Calculated properties

According to HSE06 hybrid DFT, Au5Ag [Cmmm] (+1% uniaxial strain along [010]) has a volume of 17.6 Å³/atom. According to rVV10, Ta2CAs [R3m] has a volume of 14.7 Å³/atom. According to r2SCAN meta-GGA, ordered GaP0.8As0.2 [R3m, rhombohedral] has a volume of 20.7 Å³/atom. According to SOGGA11, Al2Mo5Ru [P-4m2, tetragonal] has a volume of 14.9 Å³/atom. At the BLYP level, CaCu2SiS4 [I-42m] (-0.8% uniaxial strain along [100]) shows a volume of 21.4 Å³/atom. At the DFT (PBEsol) level, Sb4Al4P3As5 [Cm, monoclinic] shows a volume of 25.8 Å³/atom. At the PET-OMat-S (machine-learned potential) level, Ga3NAs2 [I-4m2] shows a volume of 19.1 Å³/atom. According to vdW-DF3-opt1, B2Al4AsSb5 [P3m1, trigonal] has a volume of 24.5 Å³/atom. At the r2SCAN meta-GGA level, AgAu [Pmmn, orthorhombic] shows a volume of 17.5 Å³/atom. According to r2SCAN meta-GGA, In2AlMg [I-4m2, tetragonal] (-3% biaxial strain parallel to (001)) has a volume of 21.7 Å³/atom. According to r2SCAN+D3(BJ)-ATM, B7NAs6 [R3, rhombohedral] has a volume of 12.2 Å³/atom. In experiments on K2ZnF4 (I4/mmm), the volume is 15.42 Å³/atom (diffraction). According to r2SCAN meta-GGA, K2ZnF4 [I4/mmm] has a volume of 15.3 Å³/atom.